DFT results

tetragonal ordered BeS₀.₅Se₀.₅ (I-42d) ([100] axis strained by +1.6%, remaining dimensions unchanged) was studied in PBEsol, where its calculated smallest valence-to-conduction band gap at the same k-point equals 2.576 eV. Within DD-RSH-CAM, palmierite-type Ba3Nb2O8 (R-3m) is found to have a calculated smallest valence-to-conduction band gap at the same k-point of 7.778 eV. Be2Cd2S3Se (P3m1) was studied in PBEsol, where its calculated smallest valence-to-conduction band gap at the same k-point equals 1.041 eV. Li4CuAsBrCl (Imm2) was studied in evGW@r2SCAN, where its calculated smallest valence-to-conduction band gap at the same k-point equals 2.666 eV. hexagonal krypton (P6₃/mmc) (P = 1 GPa) was studied in TPSS, where its calculated smallest valence-to-conduction band gap at the same k-point equals 7.916 eV. In the lab, Kr (Fm-3m) at ambient pressure shows a band gap of 11.6 eV (exciton series limit in absorption and reflection). Within HSE06, orthorhombic lithium sulphide (Pnma) (biaxially strained by -1.5% in the (100) plane, cell otherwise fixed) is found to have a calculated smallest valence-to-conduction band gap at the same k-point of 5.140 eV. C40 chromium disilicide ([11-20] axis strained by +4.5%, remaining dimensions unchanged) was studied in r2SCAN, where its calculated smallest valence-to-conduction band gap at the same k-point equals 0.682 eV. In experiments on unstrained CrSi2 (P6222), the smallest direct gap is 0.67 eV (optical absorption). In2AlGaSe6 (P1) (at 6 GPa) was studied in HSE06, where its calculated smallest valence-to-conduction band gap at the same k-point equals 2.007 eV. Within vdW-DF-cx, rhombohedral ordered In₀.₇₅Ga₀.₂₅Se₀.₅S₀.₅ (R3m) (P = 6 GPa) is found to have a calculated smallest valence-to-conduction band gap at the same k-point of 0.780 eV. Within mTASK, rhombohedral Ba₂AuN (R3m) is found to have a calculated smallest valence-to-conduction band gap at the same k-point of 1.648 eV. rhombohedral Te₂Se (R3m) (under biaxial strain of +2.4% in the (0001) plane) was studied in r2SCAN+rVV10, where its calculated smallest valence-to-conduction band gap at the same k-point equals 0.691 eV. tetragonal ordered In₀.₂₅Ga₀.₅Al₀.₂₅As (I-4) was studied in evGW@r2SCAN, where its calculated smallest valence-to-conduction band gap at the same k-point equals 1.679 eV. Within r2SCAN+D3(BJ), orthorhombic NaInH₄ (Cmcm) is found to have a calculated smallest valence-to-conduction band gap at the same k-point of 4.978 eV. Within HISS, Cu2SiTe3 (Imm2) (remark: doubtful) is found to have a calculated smallest valence-to-conduction band gap at the same k-point of 0.460 eV. Within r2SCANh, cubic ordered Ba₀.₂₅Sr₀.₇₅Te (Pm-3m) is found to have a calculated smallest valence-to-conduction band gap at the same k-point of 2.579 eV. monoclinic ordered PbS₀.₈Te₀.₂ (C2/m) was studied in PBEsol, where its calculated smallest valence-to-conduction band gap at the same k-point equals 0.337 eV. Within rVV10, 2H beta-gallium(II) selenide (under biaxial strain of -1% in the (10-10) plane) is found to have a calculated smallest valence-to-conduction band gap at the same k-point of 0.365 eV. As measured, unstrained GaSe (P63/mmc) has a smallest direct gap of 1.97 eV (powder, diffuse reflectance). Within HSE06, hexagonal ordered Mg₀.₇₅Cd₀.₂₅O (P-6m2) (lattice fixed to that of Mg₃ZnO₄) is found to have a calculated smallest valence-to-conduction band gap at the same k-point of 3.304 eV. BaSr3Cl4F4 (I4mm) was studied in DD-r2SCANH, where its calculated smallest valence-to-conduction band gap at the same k-point equals 7.599 eV. monoclinic CaGaAlSe₂S₂ (P2₁) (under biaxial strain of +0.8% in the (010) plane) was studied in HSE06, where its calculated smallest valence-to-conduction band gap at the same k-point equals 2.410 eV. rhombohedral ordered MgAl₀.₅In₁.₅O₄ (R-3m) (lattice fixed to that of Mg₂AlGa₃O₈) was studied in HISS, where its calculated smallest valence-to-conduction band gap at the same k-point equals 5.891 eV. Sc2ZnHfO6 (R3) was studied in HLE16, where its calculated smallest valence-to-conduction band gap at the same k-point equals 4.583 eV. Within GW (G₀W₀@r2SCAN), CdZn4S3Te2 (R3m) (at 1 GPa) is found to have a calculated smallest valence-to-conduction band gap at the same k-point of 1.508 eV. rock-salt indium(III) nitride was studied in r2SCAN+D3(BJ), where its calculated smallest valence-to-conduction band gap at the same k-point equals 1.412 eV. When InN (wurtzite, P63mc) is measured, the band gap is 0.7 eV (298 K, approximate). Within TASK, tetragonal RbMgSb (P4/nmm) is found to have a calculated smallest valence-to-conduction band gap at the same k-point of 2.619 eV. monoclinic CuCdGaS₃ (Cm) (under biaxial strain of +3% in the (001) plane) was studied in PBE0, where its calculated smallest valence-to-conduction band gap at the same k-point equals 2.025 eV. Within TASK, orthorhombic ordered K₀.₅Rb₁.₅PdH₂ (Amm2) (ε_[010] = -1.6%, uniaxial) is found to have a calculated smallest valence-to-conduction band gap at the same k-point of 2.491 eV. orthorhombic ordered Sc₀.₈Ga₀.₂N (Immm) (lattice fixed to that of Sc₄InN₅) was studied in OFR2, where its calculated smallest valence-to-conduction band gap at the same k-point equals 0.943 eV. MgAl2TiO6 (R3) (-3.6% uniaxial strain along [0001], other dimensions held) was studied in evGW0@PBEsol, where its calculated smallest valence-to-conduction band gap at the same k-point equals 6.536 eV. tetragonal Zn₃S₂Te (I-4m2) (under biaxial strain of +1.2% in the (001) plane) was studied in rMGGAC, where its calculated smallest valence-to-conduction band gap at the same k-point equals 2.284 eV. BaSrCa2Bi2O (I4mm) was studied in RS-DDH, where its calculated smallest valence-to-conduction band gap at the same k-point equals 1.207 eV. Within vdW-DF-cx, monoclinic SrZn₂F₆ (C2/m) (biaxially strained by +2.4% in the (001) plane, cell otherwise fixed) is found to have a calculated smallest valence-to-conduction band gap at the same k-point of 4.950 eV.